SrZn₂Sb₂ (P-3m1, #164)
functional: r2SCAN+rVV10
volume per atom: 26.8 Å³/atom
observed: volume = 27.06 Å³/atom (diffraction)

Cu₂Pd₃O₈ (Pmn2₁, #31)
functional: r2SCAN+U
volume per atom: 11.0 Å³/atom

NaCuMo2N4 (R-3m)
functional: r2SCAN+rVV10
volume per atom: 11.0 Å³/atom

Ag₂CuPTeSe₃ (Pmn2₁, #31)
functional: r2SCAN
volume per atom: 24.1 Å³/atom

Al₃SnGeSb₃ (R3m, #160)
functional: r2SCAN+rVV10
volume per atom: 29.1 Å³/atom

PN₃H₆F₂ (R32, #155)
functional: r2SCAN+rVV10
volume per atom: 9.0 Å³/atom

FeNiSi₄ (I4₁/amd, #141)
functional: r2SCAN
volume per atom: 12.8 Å³/atom

Cu3Au3Ta2Te8 (R3m)
functional: HSE06
volume per atom: 29.4 Å³/atom

WMoAl₂B₂ (Amm2, #38)
functional: r2SCAN
volume per atom: 11.5 Å³/atom

Tb₃Al (P6₃/mmc, #194)
functional: r2SCAN
volume per atom: 26.8 Å³/atom

Rb₂CdGeTe₄ (I-42m, #121)
functional: r2SCAN+rVV10
volume per atom: 34.8 Å³/atom

AlTiN₂ (P4/mmm, #123)
functional: r2SCAN+rVV10
volume per atom: 9.0 Å³/atom

AuPo2Te3 (Cmcm)
functional: LDA
volume per atom: 29.4 Å³/atom

ThRe₂SiC (Cmcm, #63)
functional: r2SCAN
volume per atom: 16.2 Å³/atom

HgCd₂SeS₂ (P3m1, #156)
functional: r2SCAN+rVV10
volume per atom: 26.3 Å³/atom

ThCl₂ (P6₃/mmc, #194)
functional: optB86b-vdW
volume per atom: 26.9 Å³/atom

Zn₂HfSnN₄ (Pc, #7)
functional: PBEsol
volume per atom: 13.3 Å³/atom

Rb₂GaAlSn₄ (I-42d, #122)
functional: r2SCAN
volume per atom: 30.8 Å³/atom

rutile PtO₂
functional: r2SCAN
volume per atom: 10.9 Å³/atom

BaOs4B4 (P42/n)
functional: BEEF-vdW
volume per atom: 13.5 Å³/atom

Ca₂YTe₃ (P-3m1, #164)
functional: r2SCAN
volume per atom: 31.3 Å³/atom

orthorhombic BaSi₂ (Pnma, #62)
functional: r2SCAN
volume per atom: 29.5 Å³/atom
observed: volume = 29.03 Å³/atom (diffraction)

Mo₃C₂ (Pnnm, #58)
functional: r2SCAN
volume per atom: 11.6 Å³/atom

Li₅Sc₄MoIr₄AuSn₅ (I-4, #82)
functional: r2SCANh
volume per atom: 16.5 Å³/atom

MgTi₆In (Fm-3m, #225)
functional: PBEsol
volume per atom: 17.3 Å³/atom

YScTe₂ (R-3m, #166)
functional: r2SCAN
volume per atom: 27.4 Å³/atom

YAl₃N₄ (P6₃mc, #186)
functional: r2SCAN
volume per atom: 12.1 Å³/atom

MnSiN₂ (Pca2₁, #29)
functional: r2SCAN
volume per atom: 10.6 Å³/atom
observed: MnSiN2 (Pna21): volume = 10.83 Å³/atom (diffraction)

In₆MoO₁₂ (R-3, #148)
functional: HSE06
volume per atom: 12.2 Å³/atom

Ba2IrO3 (Immm)
functional: r2SCAN
volume per atom: 17.4 Å³/atom

Mn3TiO8 (Pm)
functional: r2SCAN+U
volume per atom: 10.3 Å³/atom

MoSb₂O₆ (Aea2, #41), ISPIN = 1
functional: r2SCAN
volume per atom: 14.4 Å³/atom
observed: MoSb2O6 (P-1): volume = 14.04 Å³/atom (diffraction)